1. Ca2PF [Pmmn, no. 59], (001)-plane biaxial strain: +3%: r2SCAN (remark: without LO-TO splitting) highest zone-center phonon frequency 325 cm-1
2. SnZrBr6 [R-3, no. 148]: WC calculated band gap 1.74 eV
3. TaMn [Pm-3m, no. 221]: r2SCAN lattice constant a 3.045 Å, density 13.88 g/cm³, mean distance to the nearest neighbour 2.637 Å
4. Sc2MgSe4 [R3m]: DD-PBE0 calculated smallest direct gap 2.399 eV; vs experimental value: Sc2MgSe4 (Fd-3m): optical gap = 2.3 eV (a weak edge, below a stronger one near 2.8 eV, at 295 K, from a Tauc plot of absorption, on a powder)
5. Ba5Sb2P2 [Cc, no. 9]: MS-PBEl volume 37.7 Å³/atom
6. PdSnSeS2 [C2/m, no. 12]: rVV10 mean electron effective mass 0.31 m_e
7. Sc2RhZn [P4/mmm, no. 123]: PET-MAD-S 1.6 (machine-learned potential) lowest optical phonon at the zone centre (negative if imaginary) 123.9 cm⁻¹
8. Er2Ni2Al [Immm]: r2SCAN volume 18.1 Å³/atom